According to DFT (PBEsol), sphalerite-type cadmium(II) selenide has a longitudinal speed of sound in a polycrystal of 3.599 km/s, a transverse speed of sound in a polycrystal of 1.648 km/s and an elastic Debye temperature of 181.6 K. Measurements on CdSe (P63mc) find a longitudinal speed of sound of 3.68 km/s (polycrystal, 295 K, ultrasonic pulse-echo) and a Debye temperature of 180 K. Measurements on CdSe (hexagonal, class 6mm, P63mc) find a transverse speed of sound of 1540 m/s (piezoelectrically stiffened shear mode v4D).

At the PET-OMat-S (machine-learned potential) level, TaCo2Al in Fm-3m shows a longitudinal speed of sound in a polycrystal of 5.607 km/s, a transverse speed of sound in a polycrystal of 3.035 km/s and an elastic Debye temperature of 427.4 K.